With r²SCAN+rVV10, we obtain for HfTe [#187] a mass density of 10.97 g cm⁻³, a formation energy with respect to competing phases of 9 meV/atom, a cohesive energy (E_coh) of 5.41 eV per atom and a density of states at the Fermi level of 0.09 per eV per atom. With r²SCAN+D4, we obtain for YTeBr [#59] a ΔH_f of -1.9 eV per atom. Calculations on CoPdP [#129] with DFT (r2SCAN) yield a net spin moment of 0.0 Bohr magnetons per atom. With DFT-PBEsol, we obtain for MgHfH₄ [#123] a phonon-limited (1/ρ)(dρ/dT) at room temperature of 0.42 % per K. Calculations on SrGa₂SiS₆ [#1] with r²SCAN+rVV10 yield a min ω_opt(Γ) of 50 1/cm, a top of the phonon spectrum at Γ with the LO–TO correction applied of 566 1/cm and a mean polar phonon frequency of 69 1/cm. Calculations on ZrNiGeSi₂ [#65] with DFT-PBE yield a lowest intraband plasma frequency over all polarization directions of 1.87 eV, a largest principal value of the plasma frequency tensor of 3.20 eV, a √⟨v_F²⟩ of 4.79 10⁵ m/s, a ρλ of 32.4 10⁻¹⁶ Ω m², a best-axis resistivity scaling figure of merit ρ_0 × λ of 26.0 10⁻¹⁶ Ω m² and a highest ρλ among the transport axes of 63.0 10⁻¹⁶ Ω m². With DFT (r2SCAN), we obtain for Li₂ZrP₂ [#164] an atomic volume of 17 Å³ per atom. Calculations on BaNi₂Ge [#194] with DFT (r2SCAN) yield a resistivity ρ at 300 K of 21 uOhm cm. With DFT (r2SCAN), we obtain for LiTa(BO₃)₂ [#148] a net spin moment of 0.0 Bohr magnetons per atom. Calculations on NaLi₂CaF₅ [#123] with DFT (r2SCAN) yield an atomic volume of 11 Å³ per atom. Calculations on Zn₂(NH₂)Br₃ [#7] with r²SCAN+rVV10 yield a net spin moment of 0.0 Bohr magnetons per atom. Measurements on KSnSb (P63mc) find an optical gap of 0.54 eV (from a Tauc plot for an indirect gap, at an unstated temperature, by diffuse reflectance). Calculations on KSnSb [#160] with hybrid DFT (HSE06) yield a calculated band gap of 0.8 eV. In the lab, AlN (P63mc) shows an electronic permittivity of 4.6. With hybrid DFT (HSE06), we obtain for wurtzite aluminium nitride an electronic contribution to the dielectric constant of 4.14, a min ω_opt(Γ) of 248 1/cm and a top of the phonon spectrum at Γ with the LO–TO correction applied of 930 1/cm. Calculations on PrTeBr [P4/nmm] with r²SCAN+rVV10 (remark: 4f moments left out) yield a net spin moment of 0.0 Bohr magnetons per atom. With DFT (r2SCAN), we obtain for Si₂B₃O₄N₃ [#1] (spin polarisation off) a mass density of 2.39 g cm⁻³ and a cohesive energy (E_coh) of 6.63 eV per atom. Calculations on YMg2 [Fd-3m] with PBEsol with the coupling to phonons yield a γ of 12.13 mJ/(mol K²). Calculations on SrBr₂·H₂O [#62] with r²SCAN+rVV10 yield an atomic volume of 18 Å³ per atom. Calculations on Mg₂ZnF₆ [#150] with DFT (r2SCAN) yield a ΔH_f of -3.4 eV per atom. In experiments on BiSbTeSe2 (alloy, R-3m), the electronic permittivity is 35 (in the basal plane, infrared reflectance and interference fringes). With DFT (r2SCAN), we obtain for BiSbTeSe₂ [#160] an electronic contribution to the dielectric constant of 22.18. With r²SCAN+rVV10, we obtain for Zr₆RuTe₂ [#189] a net spin moment of 0.0 Bohr magnetons per atom. Calculations on NH₄SiH₂Cl [#2] with r²SCAN+rVV10 yield an atomic volume of 11 Å³ per atom. With DFT (r2SCAN), we obtain for VRuB3 [Cmcm] an atomic volume of 9 Å³ per atom. With a switching path (energies and Berry phases in r²SCAN+rVV10), we obtain for Li3NbSe4 [Pmn21] an intrinsic coercive electric field E_c of 24.5 MV/cm. As measured, ScPt (Pm-3m) has a formation enthalpy of -209.6 kJ/mol. With DFT-PBE, we obtain for CsCl-type ScPt a ΔH_f of -1.2 eV per atom. With DFT (r2SCAN), we obtain for ScGaO3 [R3c] a net spin moment of 0.0 Bohr magnetons per atom. Calculations on BiPa₂SbO₈ [#119] with DFT (r2SCAN) yield an atomic volume of 13 Å³ per atom. Calculations on Mn₃As₂ [#224] with r²SCAN+rVV10 yield an atomic volume of 20 Å³ per atom. With r²SCAN+rVV10, we obtain for Na₆SeI [#38] an optical transmission window width above the lowest-energy plasmon of 1.07 eV, a spectral bandwidth of optical hyperbolicity of 1.15 eV, a C* (CIE L*C*h) of 20, a CIE 1976 lightness (L*) of 63, a CIE a* of 1 and a CIE b* of 20. With r²SCAN+rVV10, we obtain for Hg₂Sb₃Cl [#15] a static dielectric constant κ of 20. With r²SCAN+rVV10, we obtain for NaGaTe₂ [#43] a mass density of 4.61 g cm⁻³, a formation energy with respect to competing phases of 15 meV/atom and a cohesive energy (E_coh) of 2.98 eV per atom. With r²SCAN+D4, we obtain for hexagonal GST225 [#164] a calculated Kane parameter E_p for the transition across the lowest direct bandgap of 6.59 eV and a calculated offset of the absorption edge above E_g of 0.11 eV. Calculations on ordered CaMg₁.₅Cd₀.₅ [#194] with DFT (r2SCAN) yield a ΔH_f of -0.2 eV per atom.